Simulation summary

- B31 NiSi: GGA-PBE average volume per atom 12.3 Å³ per atom [experiment: volume = 12.09 Å³/atom (diffraction)]
- wurtzite AsIn (space group No. 186): GGA-PBE average volume per atom 29.4 Å³ per atom [experiment: AsIn (F-43m): volume = 27.79 Å³/atom (diffraction)]
- rhombohedral AlBi2GaO6 (space group No. 146): GGA-PBEsol average volume per atom 11.5 Å³ per atom
- cubic AlN (space group No. 216): rSCAN average volume per atom 10.4 Å³ per atom [experiment: AlN (P63mc): volume = 10.43 Å³/atom (diffraction)]
- cubic AlLuNiRe (space group No. 216): GGA-PBEsol average volume per atom 15.4 Å³ per atom
- monoclinic AlGa2O12P3 (space group No. 5): GGA-PBE average volume per atom 13.6 Å³ per atom
- rock-salt TiN (space group Fm-3m): r²SCAN average volume per atom 9.5 Å³ per atom [experiment: volume = 9.49 Å³/atom (diffraction)]
- monoclinic CuGaO8W2 (space group No. 15): CHGNet 0.3.0 (machine-learned potential) average volume per atom 11.3 Å³ per atom
- SrAu5 (space group P6/mmm): PET-OMAD-S (machine-learned potential) average volume per atom 20.6 Å³ per atom [experiment: volume = 21.10 Å³/atom (diffraction)]
- tiemannite (HgSe): PET-OMat-S+D3(BJ) (machine-learned potential) average volume per atom 29.5 Å³ per atom [experiment: volume = 28.07 Å³/atom (diffraction)]
- Sc2PCl3 (space group P4/mmm): GGA-PBE average volume per atom 22.8 Å³ per atom
- HfSiO4 (space group I41md): MACE-MPA-0 (machine-learned potential) average volume per atom 10.3 Å³ per atom [experiment: HfSiO4 (I41/amd): volume = 10.73 Å³/atom (diffraction)]
- monoclinic Ag2Al5Cu2Ni (space group No. 8): GGA-PBEsol average volume per atom 14.7 Å³ per atom
- BaTeO4 (space group I41/a): MACE-MPA-0 (machine-learned potential) average volume per atom 18.0 Å³ per atom [experiment: BaTeO4 (P21/c): volume = 16.71 Å³/atom (295 K, diffraction)]
- ReGe2 (space group C2/m): GGA-PBEsol average volume per atom 15.8 Å³ per atom
- MnCoPdNi (space group Pmm2): SevenNet-0 (machine-learned potential) average volume per atom 12.6 Å³ per atom